First-principles data

Q: What does r2SCAN meta-GGA give for the (11-20) surface of ordered BeTe0.5Se0.5 [R3m]?
A: The surface energy is 0.40 J/m2.

Task: estimate the r2SCAN meta-GGA result for Li2HgGeSe4 [I-42m].
Answer: net moment 0.00 μB/atom

Task: estimate the the RPA on formation and cohesion (on r2SCAN's orbitals) result for CaAl2O4 [P21].
Answer: formation energy by the RPA -3.38 eV per atom and cohesive energy by the RPA 5.92 eV per atom
When CaAl2O4 (P21/c) is measured, the formation enthalpy is -2320 kJ/mol (298 K, thermochemical tables).

Q: What does r2SCAN+rVV10 give for Al1 Se2 Sm4 [Cmcm] (remark: 4f moments left out)?
A: The net moment is 0.00 μB/atom.